Task: estimate the PBEsol result for Al2MgNiZn2Zr3 [#38] (remark: doubtful).
Answer: room-temperature resistivity 105 uOhm cm

Q: What does PET-OMAD-S (machine-learned potential) give for AgAl3Ti4 [#139]?
A: The E_f is -0.3 eV per atom.

Q: What does MACE-MPA-0 (machine-learned potential) give for InO12Sc6Y [#148] (remark: without LO-TO splitting)?
A: The highest phonon wavenumber at q = 0 (without LO–TO splitting) is 608 cm^-1.

Task: estimate the HSE06 result for CTa2Zr [#65].
Answer: DOS near E_F (about ±0.2 eV) 0.462 states/eV per atom and average Fermi velocity 4.488 10⁵ m/s

Q: What does r2SCAN+rVV10 give for Pb2TeSe6 [C2/m]?
A: The ⟨d⟩ from the Pb site to its 6 NNs is 3.075 Å.

Q: What does r²SCAN give for BaO6Sr2Zn3 [#5]?
A: The Γ-point frequency of the computational cell's topmost phonon branch is 641.1 cm^-1 and the enthalpy of mixing ΔH_mix from the P3121 end members BaZnO2 and SrZnO2 is 1.478 meV/atom.

Q: What does WC give for ZrV5Ga2N2 [Amm2]?
A: The calculated band gap is 0.0 eV.

Task: estimate the r²SCAN result for YZnNiPb2 [I-4m2].
Answer: volume per atom 22 Å³ per atom

Task: estimate the WC result for InPd3 [#221] (+1.6% uniaxial deformation along [110], cell otherwise fixed) (remark: without LO-TO splitting).
Answer: highest phonon wavenumber at q = 0 (without LO–TO splitting) 196 cm^-1

Task: estimate the PBEsol result for AgBa2Br6K [#146].
Answer: static dielectric constant 7

Task: estimate the HSE06 result for Co2Ge2Hf [#139].
Answer: calculated band gap 0.0 eV

Q: What does DSH give for zinc tin nitride (ZnSnN2) [#166]?
A: The calculated band gap is 1.7 eV.

Task: estimate the PBEsol result for AlAsGaN [#17] (+2% isotropic strain within the (010) plane) (remark: doubtful).
Answer: room-temperature resistivity 83 uOhm cm

Q: What does HSE06 give for As5In7Sb2 [#119]?
A: The calculated minimum direct band gap is 0.155 eV.

Q: What does PBEsol give for CSi5 [#10]?
A: The volume per atom is 16 Å³ per atom.

Task: estimate the PBEsol result for AgInS4Zn2 [#121].
Answer: E_f -0.6 eV per atom

Task: estimate the r²SCAN result for calcium magnesium nitride (CaMg2N2) [#164] ([0001] axis strained uniaxially by -0.75%).
Answer: average transverse strain 0.143 %

Task: estimate the SOGGA11 result for CSnV2 MAX phase [#194].
Answer: bulk modulus K 131 GPa

Q: What does SevenNet-l3i5 (machine-learned potential) give for C5Mo2Si3 [#160]?
A: The E_f is 0.1 eV per atom.

Q: What does PBEsol give for CuIn [#194] (remark: without LO-TO splitting)?
A: The highest phonon wavenumber at q = 0 (without LO–TO splitting) is 245 cm^-1.

Q: What does r²SCAN give for Cd4Zn3S5Te2 [R3m] (+1% biaxial strain in the (0001) plane)?
A: The relative change in the (0001) interplanar spacing is -0.696 %.

Task: estimate the MACE-MPA-0 (machine-learned potential) result for distrontium diphosphate (Sr2P2O7) [#12] (remark: without LO-TO splitting).
Answer: highest phonon wavenumber at q = 0 (without LO–TO splitting) 1038 cm^-1

Task: estimate the r2SCAN+rVV10 result for HgS4Sb2 [#12].
Answer: volume per atom 25 Å³ per atom

Q: What does LDA give for InSiY2 [#38] (remark: doubtful)?
A: The average Fermi velocity is 3.342 10⁵ m/s.

Task: estimate the MACE-MPA-0 (machine-learned potential) result for AsMgRu [#189].
Answer: volume per atom 16 Å³ per atom

Q: What does PET-MAD-S 1.6 (machine-learned potential) give for AgSn2Te3 [#71] ([010] axis strained uniaxially by +2%)?
A: The strain energy is 2.777 meV/atom and the uniaxial stress (+ tensile, − compressive) is 1.415 GPa.

Q: What does r²SCAN give for BiF3Fr2H3Rb [#42]?
A: The directionally averaged hole effective mass (harmonic mean) is 1.071 m0 and the Γ-point frequency of the computational cell's topmost phonon branch is 1380 cm^-1.

Q: What does r2SCAN+D4 give for Ga3Al2P4As [R3m]?
A: The directionally averaged hole effective mass (harmonic mean) is 0.296 m0.

Task: estimate the r²SCAN result for cobalt(II) pyroarsenate (Co2As2O7) [#12] (pressure: 15 GPa) (remark: without LO-TO splitting).
Answer: highest phonon wavenumber at q = 0 (without LO–TO splitting) 1066 cm^-1

Q: What does PBEsol give for cadmium monosulfide (CdS) [#186]?
A: The volume per atom is 25 Å³ per atom.
In experiments on CdS (F-43m), the volume is 24.81 Å³/atom (diffraction).

Task: estimate the HSE06 result for NaSeTeY [#160].
Answer: volume per atom 29 Å³ per atom

Q: What does PET-OMat-S (machine-learned potential) give for body-centered tetragonal zinc monoxide?
A: The volume per atom is 13 Å³ per atom.
Measurements on ZnO (P63mc) find a volume of 11.90 Å³/atom (293 K, diffraction).